Simulation summary

Q: What does DFT (PBE) give for rhombohedral NiFe (R-3m)?
A: The atomic volume is 11 Å^3/atom.
As measured, NiFe (P4/mmm) has a volume of 11.49 Å³/atom (diffraction).

Q: What does r2SCAN meta-GGA give for cubic yttrium hexaboride (YB6) (Pm-3m) (+2.25% biaxial strain in the (111) plane)?
A: The atomic volume is 10 Å^3/atom.

Q: What does DFT (PBE) give for Mn2NiZn (P4/mmm)?
A: The atomic volume is 13 Å^3/atom.

Q: What does DFT (PBE) give for Sn2PbSi5 (Pm)?
A: The atomic volume is 26 Å^3/atom.

Q: What does rev-vdW-DF2 give for cubic double perovskite strontium zinc tungstate (at 4 GPa)?
A: The atomic volume is 12 Å^3/atom.
Measurements on Sr2ZnWO6 (Fm-3m) at ambient pressure find a volume of 12.59 Å³/atom (diffraction).

Q: What does DFT-LDA give for hexagonal ordered Al0.5Ga0.5N (P-6m2)?
A: The atomic volume is 15 Å^3/atom.

Task: estimate the GFN1-xTB (tight binding) result for rhombohedral ScB4As5 (R3m).
Answer: atomic volume 13 Å^3/atom

Task: estimate the DFT (PBE) result for monoclinic ordered Ge0.2Si0.8 (C2/m) (+2% uniaxial strain along [010]).
Answer: atomic volume 21 Å^3/atom

Q: What does DFT (PBEsol) give for tetragonal Mg2SO (P4/mmm) (-0.5% biaxial strain in the (001) plane)?
A: The atomic volume is 14 Å^3/atom.

Q: What does MACE-MPA-0 (machine-learned potential) give for monoclinic NaBiSn2O6 (C2/m)?
A: The atomic volume is 17 Å^3/atom.

Task: estimate the PBE+U result for Gd4IrGa12 (Im-3m).
Answer: atomic volume 19 Å^3/atom

Task: estimate the SCAN result for orthorhombic NbMo (Cmmm) (-2% biaxial strain in the (001) plane).
Answer: atomic volume 16 Å^3/atom

Task: estimate the PET-OMAD-S (machine-learned potential) result for SrZn2N2 (P-3m1).
Answer: atomic volume 13 Å^3/atom

Q: What does DFT (PBEsol) give for tetragonal AgCuGa2Se4 (I-4) (-2.25% uniaxial strain along [110])?
A: The atomic volume is 23 Å^3/atom.

Task: estimate the MACE-MPA-0 (machine-learned potential) result for K2S (Fm-3m).
Answer: atomic volume 35 Å^3/atom
In the lab, K2S (Fm-3m) shows a volume of 33.65 Å³/atom (diffraction).

Task: estimate the PBE+U result for rhombohedral Rb2MgFeF6 (R-3m).
Answer: atomic volume 16 Å^3/atom

Q: What does PET-OMat-S+D3(BJ) (machine-learned potential) give for trigonal In5GaTe2Se4 (P3m1) (+0.5% uniaxial strain along [11-20])?
A: The atomic volume is 30 Å^3/atom.

Task: estimate the Stillinger-Weber (force field) result for monoclinic ordered CdS0.25Se0.75 (Cm) (+2% uniaxial strain along [010]).
Answer: atomic volume 27 Å^3/atom

Q: What does Stillinger-Weber (force field) give for wurtzite cadmium telluride (P6_3mc) (-2% biaxial strain in the (0001) plane)?
A: The atomic volume is 33 Å^3/atom.
In experiments on unstrained CdTe (F-43m), the volume is 34.01 Å³/atom (diffraction).

Task: estimate the PET-OMat-S (machine-learned potential) result for tetragonal YPt2Pb2 (I4/mmm).
Answer: atomic volume 25 Å^3/atom

Task: estimate the PBE+U result for MnS2O6 (P21/c).
Answer: atomic volume 15 Å^3/atom

Q: What does DFT (PBE) give for HfVO4 (Cmmm)?
A: The atomic volume is 11 Å^3/atom.

Task: estimate the PET-MAD-S 1.6 (machine-learned potential) result for CuPt-ordered Ga0.5Al0.5As (+1% biaxial strain in the (0001) plane).
Answer: atomic volume 23 Å^3/atom

Task: estimate the DFT (PBEsol) result for WPtS2Te2 (Cm).
Answer: atomic volume 21 Å^3/atom